| Crystal | Space group | Case | experiment | Functional | Result |
|---|---|---|---|---|---|
| ordered Mg0.5Cd0.5Te0.25Se0.75 | C2, monoclinic | Cu atom occupying a Cd lattice site (Cu_Cd) | - | the study of a defect (r2SCAN+rVV10, against HSE06's band edges) | defect's formation energy in mid-gap, under the growth that favours it 0.79 eV; defect's formation energy in mid-gap on its cheapest site, under the growth that favours it 0.79 eV |
| NbMnGe | P-62m, hexagonal | - | - | r²SCAN | density 7.93 g/cm³; energy above competing phases -58 meV/atom; cohesive energy 4.95 eV/atom; states at Fermi level 0.57 per eV per atom |
| Cu2AlBSe4 | I-4, tetragonal | - | - | r²SCAN | net moment 0.00 μB/atom |
| Sr3Ta4O12F2 | R-3m, rhombohedral | - | - | r2SCAN, harmonic | lowest optical phonon at Γ (negative if imaginary) by r2SCAN -19 cm⁻¹; highest phonon at Γ without the LO shift by r2SCAN 888 cm⁻¹; lowest phonon among the waves that double the cell (negative if imaginary) by r2SCAN -7 cm⁻¹; most imaginary phonon (negative, or 0 if there is none) by r2SCAN -19 cm⁻¹; top of the phonon spectrum by r2SCAN 891 cm⁻¹ |
| Sr3IrO6 | P21/c | - | - | r2SCAN+rVV10 | density 6.30 g/cm³; energy above competing phases 19 meV/atom; cohesive energy 5.40 eV/atom |
| MoSeS | P-3m1 | - | MoSeS (Janus 1H monolayer, P3m1): optical gap = 1.75 eV (monolayer, 77 K, photoluminescence) | DD-r2SCANH with spin-orbit coupling | calculated band gap 1.24 eV |
| Zr3TaSi2 | Fmm2, orthorhombic | - | - | r2SCAN+rVV10 | elongation of the equilibrium shape 1; flatness of the equilibrium shape 1.07; mean surface energy of the equilibrium shape 2.49 J/m²; formation energy of a 5 nm particle -0.420 eV per atom; sphericity of the equilibrium shape 0.95 |
| CoOs7 | P-6m2, hexagonal | - | - | r²SCAN | elongation of the equilibrium shape 1; flatness of the equilibrium shape 1.08; mean surface energy of the equilibrium shape 3.47 J/m²; formation energy of a 5 nm particle 0.452 eV per atom; sphericity of the equilibrium shape 0.96; share of the equilibrium shape on {0001} 16.7 % |